[PBE+U] Cu4CrF7 (R3m, no. 160): net magnetic moment = 0.00 μB per atom
[DFT (PBEsol)] Ti2CrN3 (Immm, no. 71), +1.6% biaxial strain in the (001) plane, other dimensions held: net magnetic moment = 0.32 μB per atom
[PBE+U] CsFeGaF6 (Imma, no. 74): net magnetic moment = 0.00 μB per atom
[DFT (PBE)] vanadium(IV) selenide, nanosheet, +1% uniaxial strain along a shortest lattice vector, other dimensions held (remark: not the ground state; doubtful): net magnetic moment = 0.21 μB per atom
[PBE+U] NaMnInF6 (P321, no. 150): net magnetic moment = 0.56 μB per atom
[PBE+U] SrNi3Cr4O12 (Im-3, no. 204): net magnetic moment = 0.10 μB per atom
[r2SCAN meta-GGA] Mn2Co4SnSb (R-3m, no. 166): net magnetic moment = 1.37 μB per atom [lab value: Co2MnSn0.5Sb0.5 (alloy, Fm-3m): saturation moment per atom = 1.315 μB (5 K, SQUID)]
[revPBE] Fe3Co2Pt (Cmmm, no. 65): net magnetic moment = 2.05 μB per atom
[DFT (PBE)] CrFeCN (P3m1, no. 156), -1.6% biaxial strain in the (0001) plane: net magnetic moment = 0.49 μB per atom
[DFT (PBEsol)] MnCoSb4 (P2/m, no. 10), -2% uniaxial strain along [100]: net magnetic moment = 0.32 μB per atom
[SCAN] tetrataenite (FeNi): net magnetic moment = 1.76 μB per atom [lab value: FeNi (alloy, Fm-3m): saturation moment per atom = 1.64 μB (magnetic induction)]
[PBE+U] Sr3CrAlO6 (R-3c): net magnetic moment = 0.00 μB per atom
[r2SCAN meta-GGA] L12 Ni3Fe (Pm-3m, no. 221), at 2.5 GPa: net magnetic moment = 1.31 μB per atom [lab value: Ni3Fe (Cu3Au type, Pm-3m) at ambient pressure: saturation moment per atom = 1.2 μB (ordered, approximate)]
[DFT (PBE)] SrPbCrNbO6 (F-43m, no. 216), -2.25% biaxial strain in the (001) plane: net magnetic moment = 0.30 μB per atom
[PBE+U] CoNbO2F2 (C2/c, no. 15): net magnetic moment = 0.33 μB per atom
[WC] Fe3Co2Mn (P-3m1, no. 164), on the lattice of Fe3Co2Pt: net magnetic moment = 2.22 μB per atom
[r2SCAN meta-GGA] Fe2Ni (I4/mmm), started as Fmmm: net magnetic moment = 2.08 μB per atom
[DFT (PBEsol)] RuNbO4 (Cmmm, no. 65), +1% biaxial strain in the (001) plane: net magnetic moment = 0.12 μB per atom
[r2SCAN meta-GGA] Na2Cr3TaO8 (R-3m): net magnetic moment = 0.64 μB per atom
[DFT (PBEsol)] KNaCr2Se4 (C2/m, no. 12), spins alternating (010) planes: net magnetic moment = 0.00 μB per atom
[HSE06 hybrid DFT] Bi2FeAlO6 (R3, no. 146), +6.75% shear strain between [1-100] and [0001]: net magnetic moment = 0.50 μB per atom
[DFT-LDA] CoAuAg2 (Pmm2, no. 25), spins ferromagnetic: net magnetic moment = 0.41 μB per atom
[DFT (PBEsol)] RuFe2Pd (P4/mmm, no. 123), +0.75% biaxial strain in the (100) plane (remark: not the ground state): net magnetic moment = 1.70 μB per atom
[LDA (VWN)] Heusler Co2MnTi: net magnetic moment = 1.23 μB per atom